DFT results

Q: What does rev-vdW-DF2 give for zinc-blende SnS?
A: The volume per atom is 34 Å³/atom.
As measured, SnS (Pnma) has a volume of 24.31 Å³/atom (diffraction).

Task: estimate the PBEsol result for rhombohedral CoCdO<sub>2</sub> in #160 (remark: not the ground state).
Answer: net magnetic moment μ 0.8 μB/atom

Task: estimate the PBE result for tetragonal Hf<sub>2</sub>GaLiO<sub>6</sub> in #123 (on the lattice of LiGaTi2O6).
Answer: mean density of states in a window of roughly ±0.2 eV centred on E<sub>F</sub> 0.333 states/eV per atom

Q: What does MACE-MPA-0 (machine-learned potential) give for 2H-SiC in #186?
A: The volume per atom is 11 Å³/atom.
As measured, SiC (P63mc) has a volume of 10.34 Å³/atom (diffraction).